{"formula": "BiO2", "sg": "C2/c", "case": "(001) surface, 11.9 Å film", "xc": "r2SCAN", "average nearest-neighbour interatomic distance [angstrom]": 2.096, "distance between the top and bottom atomic planes of the slab [angstrom]": 11.42, "shortest nearest-neighbor distance [angstrom]": 2.055}
{"formula": "Bi3SbS2Se2Te2", "sg": "Cm", "xc": "rev-vdW-DF2", "enthalpy of mixing ΔH_mix from the C2/m end members Sb2SSeTe and Bi2SSeTe [meV/atom]": -2.374}
{"formula": "V2CS2", "sg": "R-3m", "case": "Se substituting for S, 1 in 14", "xc": "optB88-vdW", "density of electronic states g(E) within roughly 0.4 eV on either side of the Fermi level [states/eV per atom]": 0.383}
{"formula": "Mo2SeTe3", "sg": "Pm", "case": "free-standing 2D crystal, 1-layer slab", "xc": "HSE06+D3(BJ)", "remark": "doubtful: it includes the strain energy of another functional's geometry", "E_f [eV atom⁻¹]": -0.21}
{"formula": "Cu2CdIn2Se5(010)", "sg": "Cm", "case": "film thickness 8.3 Å", "xc": "SevenNet-l3i5 (machine-learned potential)", "γ_surf [J/m²]": 0.31}
{"formula": "CaAg2GeSi(100)", "sg": "I4mm", "case": "film thickness 8.5 Å", "xc": "PBEsol", "remark": "doubtful", "density of electronic states g(E) within roughly 0.2 eV on either side of the Fermi level [states/eV per atom]": 0.400}
{"formula": "Ba2LaRuO6", "sg": "R-3", "xc": "AM05", "remark": "not the ground state", "maximum local spin moment [Bohr magnetons]": 1.867, "lab value": "Ba2LaRuO6 (P-1): ordered moment 1.96 μB (powder, for Ru, neutron diffraction)"}
{"formula": "LaGa", "sg": "C2/c", "case": "substitutional Pb on the Ga site, 1/14 substitution", "xc": "r2SCAN", "density of electronic states g(E) within roughly 0.4 eV on either side of the Fermi level [states/eV per atom]": 0.870}
{"formula": "AgCu2PS4", "sg": "Pmn2_1", "case": "substitutional Hf on the Cu site, dopant: Hf, 12.5%", "xc": "HSE06", "computed maximum bandgap in the neighbourhood of the Fermi energy [eV]": 1.250, "computed energy of the lowest unoccupied state relative to the highest occupied state [eV]": 0.000}
{"formula": "Hf3ZrCo4", "sg": "R-3m", "xc": "PBEsol", "density of electronic states g(E) within roughly 0.4 eV on either side of the Fermi level [states/eV per atom]": 0.991, "near-E_F spin polarization [%]": -5.20, "maximum local spin moment [Bohr magnetons]": 0.636}
{"formula": "SrMg2Rh2", "sg": "I4/mmm", "case": "substitutional Ca on the Mg site, dopant: Ca, 25%", "xc": "r2SCAN", "density of electronic states g(E) within roughly 0.4 eV on either side of the Fermi level [states/eV per atom]": 0.524}
{"formula": "Rb3OI", "sg": "Pm-3m", "case": "substitutional Te on the I site, 1/7 substitution", "xc": "HSE06", "remark": "doubtful: it includes the strain energy of another functional's geometry", "substitutional energy [eV]": 1.29}